Calculations on the monoclinic In$_{2}$Ga$_{2}$AlAs$_{5}$(010) surface (#8) (film thickness 8.2 Å) with PW91 yield a conduction band minimum below the vacuum level of 3.78 eV.
With PBE0@PBE, we obtain for the zinc-blende SiGe(110) surface (7.8 Å slab, dangling bonds saturated with H) an ionisation energy of 5.26 eV.
Calculations on a free-standing 2D crystal of monoclinic In$_{2}$AlGaSe$_{2}$Te$_{2}$ (#6) (number of layers: 1) with HSE06@PBE yield a theoretical minimum direct energy gap of 1.850 eV.
Calculations on As$_{Si}$ (next to 2 Mo, 5 Si and 3 W) in monoclinic WMoSi$_{4}$ (#11) (substitution level 1/16) with DFT-PBEsol yield a length of lattice vector a of 4.531 Å, a b of 4.538 Å, a cell length c of 7.859 Å, an avg. dopant–NN distance (10 neighbors) of 2.647 Å and a relative change in volume per atom of 0.971 %.
With optB88-vdW, we obtain for the rhombohedral InGaS$_{3}$(11$\bar{2}$0) surface (#161) (film thickness 6.4 Å) (remark: doubtful: it includes the strain energy of another functional's geometry) a surface formation energy of 0.48 J/m^2.
Calculations on monoclinic Ge$_{9}$Si (#8) with HSEsol yield a theoretical maximum gap around the Fermi energy of 0.509 eV and a theoretical ε(lowest unoccupied) − ε(highest occupied) of 0.509 eV.
With DFT-PBEsol, we obtain for neutral H$_{i}$ in trigonal Zn$_{2}$STe (#156) (pure-element reservoirs, 36-atom supercell) a formation energy of 1.55 eV.
Calculations on rhombohedral Zn$_{5}$S$_{2}$Te$_{3}$ (#160) with DFT-PBEsol yield an average electron effective mass of 0.10 m0.
With DFT-PBE, we obtain for monoclinic CsRb$_{3}$Ga$_{4}$S$_{8}$ (#5) an enthalpy of formation of -1.05 eV per atom.
Calculations on the orthorhombic CuSn$_{4}$(110) surface (#68) (film thickness 8.3 Å) with DFT-PBEsol yield a surface formation energy of 0.53 J/m^2.
With DFT-PBEsol, we obtain for the tetragonal NiCuAl$_{2}$(110) surface (#123) (film thickness 4.1 Å) (remark: doubtful: it includes the strain energy of another functional's geometry) a surface formation energy of 1.54 J/m^2.
With MACE-MPA-0 (machine-learned potential), we obtain for orthorhombic BaPbTiSnO$_{6}$ (#44) a cell volume per atom of 15.2 Å³/atom.
Calculations on the cubic CaMgGe(110) surface (#216) (film thickness 9.6 Å) with HSE06@PBE yield a theoretical minimum direct energy gap of 1.141 eV.
With DFT-PBEsol, we obtain for the orthorhombic ZrRuSi$_{2}$(010) surface (#26) (film thickness 14.1 Å) a surface formation energy of 2.70 J/m^2.
Calculations on TiSSe (P-3m1) with PET-MAD-S 1.6 (machine-learned potential) (remark: doubtful: it includes the strain energy of another functional's geometry) yield an enthalpy of formation of -1.25 eV per atom.
With RPBE, we obtain for the 3C-AlN(110) surface (film thickness 12.4 Å) a conduction band minimum below the vacuum level of 2.68 eV. Measurements on AlN (wurtzite, P63mc) find an electron affinity of 1.9 eV (298 K).
With DFT-PBEsol, we obtain for anatase HfO$_{2}$ (#141) a cell volume per atom of 13.8 Å³/atom. When HfO2 (P21/c) is measured, the volume is 11.53 Å³/atom (diffraction).
Calculations on neutral v$_{O}$ (6-fold site) in tetragonal Sr$_{2}$GaTaO$_{6}$ (#87) (pure-element reservoirs, 30-atom supercell) with MACE-MPA-0 (machine-learned potential) yield a formation energy of 6.04 eV.
With HSE03, we obtain for the (11-20) surface of B2PSb (P3m1) (3.5 Å film) an ionisation energy of 5.52 eV.
With PET-OMat-S (machine-learned potential), we obtain for the monoclinic PdNiGe$_{2}$(010) surface (#11) (film thickness 3.5 Å) a surface formation energy of 0.91 J/m^2.
With DFT (r2SCAN), we obtain for the (010) surface of MgPbS2 (Pmmn) (17.1 Å film) a mean NN distance of 2.616 Å, a film thickness measured between the outermost atomic centers of 14.55 Å and a minimum atomic pair distance r$_{min}$ of 2.572 Å.
Calculations on monoclinic YHfZrTi (#8) with PET-OMat-S (machine-learned potential) yield a cell volume per atom of 23.5 Å³/atom.
With PW91, we obtain for the (101) surface of LaRu2P2 (I4/mmm) (3.8 Å film) a mean density of states in a window of roughly ±0.2 eV centred on E$_{F}$ of 1.190 states/eV per atom.
With r2SCAN+SOC, we obtain for Sb$_{Si}$ (site 1 of 4) in monoclinic TiTaSi$_{4}$ (#5) (substitution level 1/20) a mean density of states in a window of roughly ±0.4 eV centred on E$_{F}$ of 0.423 states/eV per atom.